Computed values

| Formula | Space group | Case | Functional | Remark | Result | experiment |
|---|---|---|---|---|---|---|
| BiCuTe2 | P3m1 | - | MS2 | doubtful | Fermi velocity averaged over the Fermi surface 3.676 10⁵ m/s | - |
| CaEu | P4/mmm | - | DFT-r2SCAN | not the ground state | Fermi velocity averaged over the Fermi surface 3.092 10⁵ m/s; largest on-site spin moment 6.709 μB | - |
| AlZr | P-6m2 | - | PBE+SOC | doubtful | Fermi velocity averaged over the Fermi surface 3.397 10⁵ m/s | - |
| Se | Pbam | - | DFT-PBEsol | doubtful | Fermi velocity averaged over the Fermi surface 11.22 10⁵ m/s | - |
| hcp Al | P63/mmc | started as hcp | DFT-PBE | doubtful | Fermi velocity averaged over the Fermi surface 14.72 10⁵ m/s | - |
| FeIr3 | Pm-3m | - | vdW-DF-cx | not the ground state; doubtful | Fermi velocity averaged over the Fermi surface 2.871 10⁵ m/s | - |
| ordered Ta0.5Nb0.5C | P4/mmm | constrained to the TaNbN2 lattice | DFT (LDA) | - | Fermi velocity averaged over the Fermi surface 9.038 10⁵ m/s | - |
| CsCl-type lithium auride | - | - | LAK | doubtful | Fermi velocity averaged over the Fermi surface 9.907 10⁵ m/s | - |
| NbTaCo2 | P4/mmm | - | DFT-PBE | - | Fermi velocity averaged over the Fermi surface 3.144 10⁵ m/s; largest on-site spin moment 1.429 μB; direction-averaged Drude plasma frequency 4.426 eV; unscreened plasma energy in the basal plane 4.474 eV; Drude plasma frequency for light polarized along c 4.328 eV; direction-averaged ρλ 12.35 10⁻¹⁶ Ω m² | - |
| fcc tin | - | - | DFT-r2SCAN | doubtful | Fermi velocity averaged over the Fermi surface 15.64 10⁵ m/s | - |
| Au2PdIn | P3m1 | - | DFT (LDA) | doubtful | Fermi velocity averaged over the Fermi surface 7.469 10⁵ m/s | - |
| Ag | Fm-3m | - | DFT (LDA) | - | Fermi velocity averaged over the Fermi surface 14.34 10⁵ m/s; Hill-averaged shear modulus G_H 38.48 GPa; Young's modulus (Voigt–Reuss–Hill average) 105.7 GPa; elastic stiffness constant C11 166.9 GPa; elastic stiffness constant C12 126.0 GPa; elastic stiffness constant C44 58.69 GPa | shear modulus 28 GPa (fcc), Young's modulus 82.7 GPa (isotropic), C11 124 GPa (single crystal, 300 K), C12 91.5 GPa (single crystal, 293 K, ultrasonic), C44 46.12 GPa (300 K, adiabatic) |
| SnHgSeTe | R3m | - | DFT-PBEsol | doubtful | Fermi velocity averaged over the Fermi surface 8.062 10⁵ m/s | - |
| Li2MgSn | P4/mmm | - | DFT-r2SCAN | doubtful | Fermi velocity averaged over the Fermi surface 10.33 10⁵ m/s | - |
| CuPt | Cmmm | - | DFT-r2SCAN | - | Fermi velocity averaged over the Fermi surface 7.971 10⁵ m/s | - |
| SiNi3 | Pm-3m | constrained to the PtNi3 lattice | DFT (LDA) | - | Fermi velocity averaged over the Fermi surface 1.560 10⁵ m/s; largest on-site spin moment 0.000 μB | - |
| InGaAsBi | P3m1 | constrained to the InGaAsSb lattice | PBEsol+D3(BJ) | - | Fermi velocity averaged over the Fermi surface 3.435 10⁵ m/s | - |
| alpha-magnesium | - | - | DFT-r2SCAN | doubtful | Fermi velocity averaged over the Fermi surface 10.47 10⁵ m/s | - |
| TiSe2 | P-3m1 | on the lattice of HfSe2 | PBE+D3(BJ) | - | Fermi velocity averaged over the Fermi surface 2.586 10⁵ m/s; Hill-averaged shear modulus G_H 15.91 GPa; Young's modulus (Voigt–Reuss–Hill average) 34.17 GPa; elastic stiffness constant C11 72.90 GPa; elastic stiffness constant C12 6.85 GPa; elastic stiffness constant C13 -0.89 GPa | unstrained TiSe2 (P-3m1): C11 120 GPa; unstrained TiSe2 (trigonal, P-3m1): C12 42 GPa (single crystal, inelastic neutron scattering) |
| TaSi2 (tantalum disilicide) | Fm-3m | - | DFT-PBEsol | doubtful | Fermi velocity averaged over the Fermi surface 6.088 10⁵ m/s | - |
| CsCl-type MgPd | Pm-3m | +1% uniaxial strain along [001] | DFT-PBEsol | doubtful | Fermi velocity averaged over the Fermi surface 6.129 10⁵ m/s | - |
| L12 Cu3Pd | - | constrained to the AuCu3 lattice | MS2 | doubtful | Fermi velocity averaged over the Fermi surface 6.032 10⁵ m/s | - |
| α′-InAg3 | - | - | LAK | - | Fermi velocity averaged over the Fermi surface 12.23 10⁵ m/s; Hill-averaged shear modulus G_H 20.12 GPa; Young's modulus (Voigt–Reuss–Hill average) 54.55 GPa; elastic stiffness constant C11 79.39 GPa; elastic stiffness constant C12 54.88 GPa; elastic stiffness constant C44 28.05 GPa | InAg3 (alloy, P63/mmc): Young's modulus 82.3 GPa (303 K, nanoindentation) |
| VN (vanadium nitride) | P-6m2 | constrained to the NbN lattice | DFT-PBE | - | Fermi velocity averaged over the Fermi surface 2.002 10⁵ m/s | - |
| Si2CGe | R3m | +3% uniaxial strain along [0001] | DFT-PBEsol | doubtful | Fermi velocity averaged over the Fermi surface 8.631 10⁵ m/s | - |
| hcp Re | P63/mmc | - | DFT (LDA) | doubtful | Fermi velocity averaged over the Fermi surface 5.081 10⁵ m/s | - |
| CdHgTe2 | P-6m2 | started as P-6m2 | DFT-PBEsol | - | Fermi velocity averaged over the Fermi surface 3.380 10⁵ m/s | - |
| HfN (hafnium nitride) | P6_3/mmc | biaxial ε_∥ = -1%, (0001) plane | DFT-PBE | doubtful | Fermi velocity averaged over the Fermi surface 5.070 10⁵ m/s | - |
| TaSi | P6_3/mmc | 1.5 GPa | optB88-vdW | doubtful | Fermi velocity averaged over the Fermi surface 3.743 10⁵ m/s | - |
| CuNb | Cmcm | - | DFT-PBEsol | doubtful | Fermi velocity averaged over the Fermi surface 3.387 10⁵ m/s | - |
| Al3Pt | P4/mmm | constrained to the CuAl3 lattice | DFT-PBE | doubtful | Fermi velocity averaged over the Fermi surface 7.976 10⁵ m/s | - |
| SnAu2Eu | Fm-3m | biaxial ε_∥ = -1.2%, (110) plane | DFT-PBEsol | - | Fermi velocity averaged over the Fermi surface 3.201 10⁵ m/s; largest on-site spin moment 6.596 μB; ΔE vs. the undeformed cell 2.072 meV/atom; ⟨σ_∥⟩ (tension positive) -1.290 GPa | - |